Ca₂MgNP in P4/mmm, No. 123 was studied in SevenNet-0 (machine-learned potential), where its lowest optical-branch frequency at the BZ center (negative for an imaginary mode) equals -106.2 cm^-1.
Within evGW0@r2SCAN, wurtzite beryllium telluride (-0.75% (112̄0) biaxial strain) is found to have a theoretical band gap Eg of 3.20 eV. In experiments on unstrained BeTe (F-43m), the band gap is 2.8 eV (indirect).
Within OFR2, Mg2Cd2SeS3 in P1 is found to have an enthalpy of formation of -1.02 eV/atom.
Within PET-OMat-S (machine-learned potential), Sc₃In₃GaN₇ in R3m, No. 160 (+1% (0001) biaxial strain) is found to have a strain energy per atom of 3.002 meV/atom and a direction-averaged in-plane stress σip (positive for tension) of 3.971 GPa.
Ni₃Zn₃Al in R3̄m, No. 166 was studied in DFT (PBEsol), where its mean atomic volume equals 12.8 Å^3/atom.
Within HSE03+SOC, CaLaZnCu in P3m1, No. 156 is found to have a theoretical band gap Eg of 0.00 eV.
Within HSEsol, Sc₂GaN₃ in P2/m, No. 10 is found to have a theoretical minimum direct energy gap of 1.615 eV.
Within PET-OMat-S (machine-learned potential), NiCuAl in Cmcm, No. 63 (+2.4% biaxial strain in (010), no Poisson relaxation) (remark: without LO-TO splitting) is found to have an ω_max(Γ) of 307 cm^-1.
NbPd₂Zn₃ in P4mm, No. 99 was studied in DFT (PBEsol), where its c33 equals 165.9 GPa, its c44 equals 94.29 GPa, its VRH Poisson's ratio equals 0.327, its polycrystalline longitudinal sound velocity equals 4.843 km/s, its aggregate shear-wave velocity VS equals 2.455 km/s and its Debye temperature from elastic constants equals 336.4 K.
Within PET-OMat-S (machine-learned potential), MgIr₂Sn₂ in P3̄m1, No. 164 is found to have a mean atomic volume of 19.3 Å^3/atom.
Sn₂PtS₄Se₂ in C2/m, No. 12 was studied in r2SCAN+D3(BJ), where its enthalpy of formation equals -0.56 eV/atom.
NbGe in P63/mmc (on the lattice of HfGe) was studied in rSCAN, where its theoretical band gap Eg equals 0.00 eV.
NaTlSe₃ in Cm, No. 8 was studied in hybrid DFT (HSE06), where its theoretical band gap Eg equals 1.09 eV.
Mg₂Zn₂SSe₃ in P3m1, No. 156 (+2% [112̄0] uniaxial strain) was studied in DFT (PBEsol), where its strain energy per atom equals 1.586 meV/atom and its tension-positive uniaxial stress equals 1.076 GPa.
ZnCN2 in R-3m was studied in B3LYP, where its theoretical band gap Eg equals 3.64 eV. Experimentally, ZnCN2 (I-42d) has a band gap of 4.32 eV (indirect gap).
Na2Fe2OSe2 in I4/mmm was studied in hybrid DFT (HSE06), where its net spin moment equals 1.14 μB/atom.